Simulation summary

BaAl2Cd2 [I4/mmm] was studied in HSE06, where its density of states within about 0.2 eV of the Fermi level equals 0.361 states/eV per atom, its shear modulus (Hill average) equals 17.61 GPa, its Young's modulus (Hill average) equals 46.52 GPa, its elastic constant C11 equals 79.90 GPa, its elastic constant C12 equals 9.40 GPa and its elastic constant C13 equals 36.00 GPa.
BaCa3Zn4Ge4 [C2/m] (-1.6% uniaxial strain along [001]) was studied in PBEsol, where its density of states within about 0.4 eV of the Fermi level equals 0.259 states/eV per atom, its energy relative to the unstrained cell equals 2.258 meV/atom and its uniaxial stress, positive in tension equals -2.044 GPa.
orthorhombic YScPdPt [Amm2, #38] was studied in r2SCAN, where its electron-phonon coupling constant λ equals 0.326 and its electrons' mean free path at 300 K equals 6.912 nm.
Within PBEsol, monoclinic indium orthoniobate [C2/m, #12] (on the lattice of GaNbO4) (remark: without LO-TO splitting) is found to have a highest zone-center phonon frequency of 1004 cm-1. When unstrained InNbO4 (P2/c) is measured, the highest zone-centre phonon is 817 cm⁻¹ (powder, Raman spectroscopy).
monoclinic magnesium metaborate [C2/c, #15] was studied in HSE06, where its calculated band gap equals 8.75 eV.
In2AlGaPAs3 [Cm] was studied in HSE06, where its volume equals 24.9 Å³/atom.
tetragonal Zr4IrGa [I422, #97] was studied in PET-OMat-S (machine-learned potential) (remark: without LO-TO splitting), where its highest zone-center phonon frequency equals 232 cm-1.
orthorhombic InGa2AlP2N2 [Pmm2, #25] was studied in r2SCAN, where its volume equals 16.4 Å³/atom.
TaPt6Si4 [P-6m2] was studied in r²SCAN+SOC, where its formation energy equals -0.53 eV/atom.
Within r2SCAN, monoclinic GaCl2Br [C2/m, #12] (at 6 GPa) is found to have a calculated smallest direct gap of 4.322 eV.
Within r2SCAN, rhombohedral InAl4P4Sb [R3m, #160] (+1.5% uniaxial strain along [11-20]) is found to have a lowest optical phonon at the zone centre (negative if imaginary) of 42.88 cm⁻¹.
Within PBEsol, monoclinic HfTiFe10 [C2/m, #12] (remark: doubtful: it relaxed to a cell whose proportions differ from the given one's by over 8%) is found to have a bulk modulus of 202 GPa.
Within r²SCAN+SOC, orthorhombic Pb3CdSn2Te6 [Amm2, #38] (remark: doubtful: it includes the strain energy of another functional's geometry) is found to have a formation energy of -0.35 eV/atom.
MoNbCN [P21/m] was studied in r²SCAN+D3(BJ)-ATM, where its density of states within about 0.2 eV of the Fermi level equals 0.405 states/eV per atom.
Within HSE06, Zr2PdAg3In2 [P-4m2] is found to have a calculated band gap of 0.00 eV.
hexagonal rubidium hydride [P6_3/mmc, #194] (on the lattice of CsH) was studied in PBEsol (remark: without LO-TO splitting), where its highest zone-center phonon frequency equals 675 cm-1.